First-principles data

## HgAlSbS (R3m)
HSE06 results
calculated minimum direct band gap: 0.427 eV

## Ca2NbN3 (C2/c), -3% biaxial strain in the (010) plane
optB86b-vdW results
calculated minimum direct band gap: 2.311 eV

## ErSc2Ga4 (I4/mmm)
PBEsol results
crystallographic density Dx: 6.534 g/cm3
average nearest-neighbor distance ⟨dNN⟩: 2.729 angstrom
cell length a: 6.750 angstrom
c lattice constant: 5.979 angstrom
average distance from the Sc site to its 10 nearest neighbors: 2.892 angstrom

## Sn3Ge3Cl16 (P1)
rVV10 results
directional harmonic mean hole mass ⟨1/mh*⟩⁻¹: 1.506 m_0

## AgCdPS4 (I-4)
HSE06 results
CBM effective mass: 0.28 m_0

## TiWN (P4/nmm)
PBEsol results
ΔHf: -1.13 eV atom⁻¹

## Ti5W4Ir (P4/mmm)
PET-OMAD-S (machine-learned potential) results
cell volume per atom: 15.3 Å³ per atom

## CsBiF4 (C2)
HSE06 results
remark: doubtful: it relaxed to a cell whose proportions differ from the given one's by over 8%
calculated minimum direct band gap: 6.424 eV
directional harmonic mean hole mass ⟨1/mh*⟩⁻¹: 3.122 m_0

## CaLaSn4 (F-43m)
r2SCAN results
cell volume per atom: 28.7 Å³ per atom

## AgCuHgZrS4 (I-4)
r2SCAN results
cell volume per atom: 22.9 Å³ per atom

## Hf3TiSe8 (R-3m), on the lattice of Hf3ZrSe8
BEEF-vdW results
E_onset (α = 10 μm⁻¹): 1.261 eV
spectral reflectance at 589 nm: 36.48 %
n at 589 nm: 2.740
k (589 nm): 1.807
n at 193 nm: 1.853
k (193 nm): 1.769

## Hf7Mo (P4/mmm)
SevenNet-0 (machine-learned potential) results
lowest optical phonon frequency at Γ (imaginary shown as negative): 22.23 1/cm

## silver gallium telluride (I-42d), +1.5% biaxial strain in the (001) plane
r2SCAN0 results
calculated band gap: 1.98 eV
experiment: unstrained AgGaTe2 (I-42d): band gap = 1.32 eV

## Pb2CuO2ClBr (I4mm)
r2SCAN results
crystallographic density Dx: 7.658 g/cm3
average nearest-neighbor distance ⟨dNN⟩: 2.466 angstrom
cell length a: 3.985 angstrom
c lattice constant: 17.08 angstrom
average distance from the Pb site to its 4 nearest neighbors: 2.631 angstrom

## Ru3Cu2 (R-3m)
r2SCAN results
near-Fermi-level density of states (DOS, window half-width ≈ 0.2 eV): 1.156 states/eV per atom

## UNiP2 (P4/nmm)
PBEsol results
bulk modulus: 157 GPa

## CS14 (R-3m), at 0.5 GPa
r2SCAN+D3(BJ) results
CBM effective mass: 0.55 m_0

## Rh8AgAu (P2/m)
r2SCAN results
bulk modulus: 235 GPa

## PuNi3 (Pm-3m)
PBEsol results
remark: doubtful
ΔHf: -0.16 eV atom⁻¹

## SrMgPd2Si2 (P-3m1)
r2SCAN results
crystallographic density Dx: 5.434 g/cm3
average nearest-neighbor distance ⟨dNN⟩: 2.665 angstrom
cell length a: 4.275 angstrom
c lattice constant: 7.355 angstrom
average distance from the Pd site to its 7 nearest neighbors: 2.615 angstrom

## La2CoAg (R-3m)
PET-OMat-S (machine-learned potential) results
remark: without LO-TO splitting
highest optical phonon frequency at Γ: 141 1/cm

## Zr2TiS2Se4 (P3m1)
HSEsol results
calculated band gap: 0.50 eV

## AsSb2Te4 (R-3m)
HSE06 results
near-Fermi-level density of states (DOS, window half-width ≈ 0.2 eV): 0.437 states/eV per atom

## C5H5NO (P41212), at 6 GPa
DSH results
calculated band gap: 5.63 eV